DFT results

Crystal	Symmetry	Case	Method	Result	observed
C6H2Br2N2O	P212121	under 2 GPa pressure	PET-OMat-S+D3(BJ) (machine-learned potential)	mean atomic volume 12.5 Å³ per atom	C6H2Br2N2O (P212121) at ambient pressure: volume = 13.87 Å³/atom (200 K, diffraction)
Al1 Hf1 Mg1 O6 Sc1	R3	-	DFT (r2SCAN)	mass density 5.745 g/cm³; mean nearest-neighbour (NN) spacing 1.972 angstrom; cell length a 5.149 angstrom; c 14.00 angstrom; average of the 6 shortest interatomic distances from the Sc site 2.121 angstrom	-